DFT results

| Compound | Space group | System | measured | Theory | Remark | Result |
|---|---|---|---|---|---|---|
| Y6WO12 | #148 | - | volume = 13.45 Å³/atom (diffraction) | DFT-r2SCAN | - | volume 13.5 Å³ per atom |
| Sc2Au2Zn3 | #12 | ε_biax = +2.4% in the (100) plane | - | GAM | - | density of states within about 0.2 eV of the Fermi level 0.510 states/eV per atom |
| HfTiSe2Te2 | #164 | - | - | HSE06+D3(BJ) | doubtful | density of states within about 0.2 eV of the Fermi level 0.281 states/eV per atom |
| NiAs-type PtSn | #194 | ε_biax = +0.75% in the (11-20) plane | unstrained PtSn (NiAs type, P63/mmc): a = 4.103, c = 5.428 Å; unstrained PtSn (niggliite, nickeline group, P63/mmc): density = 13.18 g/cm³ | DFT-r2SCAN | - | lattice constant a 4.156 Å; lattice constant c 5.523 Å; density 12.72 g/cm³; mean distance to the nearest neighbour 2.759 Å; shortest distance from Sn to its first shell of neighbours 2.759 Å; longest distance from Sn to its first shell of neighbours 2.761 Å |
| C10H8 | #14 | under 0.5 GPa pressure | C10H8 (P21/c) at ambient pressure: optical gap = 3.9 eV (lowest singlet exciton) | HSE06+D3(BJ) | - | calculated smallest direct gap 4.001 eV |
| V3WTi2C6 | #164 | - | - | DFT-PBEsol | without LO-TO splitting | highest zone-center phonon frequency 726 cm⁻¹ |
| Kr | #194 | under 8 GPa pressure | - | DFT (LDA) | doubtful: it includes the strain energy of another functional's geometry | enthalpy relative to the fcc structure -0.24 meV/atom |
| monoclinic Pt3Si | - | - | a = 7.724, b = 7.767, c = 5.39 Å (on the paper's own axes), density = 17.56 g/cm³ (α, low-temperature, GePt3 type) | DFT-r2SCAN | - | lattice constant a 7.679 Å; lattice constant b 7.860 Å; lattice constant c 5.389 Å; density 17.10 g/cm³; mean distance to the nearest neighbour 2.383 Å; β of the conventional cell 132.9 ° |
| Ca2ZnSb2 | C2/m | - | - | DFT (LDA) | - | density of states within about 0.2 eV of the Fermi level 0.167 states/eV per atom |
| Mg8Ag6AlSn | #139 | - | - | DFT (LDA) | - | calculated band gap 0.00 eV |
| ZrGeSi2O8 | #6 | - | - | DFT-HSE06 | - | calculated band gap 3.20 eV |
| Zn4ScGaO7 | #194 | - | - | DFT-PBEsol | - | lowest optical phonon at the zone centre (negative if imaginary) 34.95 cm⁻¹ |